{"formula": "RbPO₃", "sg": "P2₁/c, no. 14", "xc": "DFT (r2SCAN)", "bulk modulus [GPa]": 29, "G-modulus [GPa]": 15, "tensile modulus [GPa]": 38}
{"formula": "grossite (CaAl₄O₇)", "xc": "DFT (r2SCAN)", "bulk modulus [GPa]": 123, "G-modulus [GPa]": 49, "tensile modulus [GPa]": 129, "experiment": "bulk modulus 123 GPa (single crystal, high-pressure synchrotron single-crystal X-ray diffraction)"}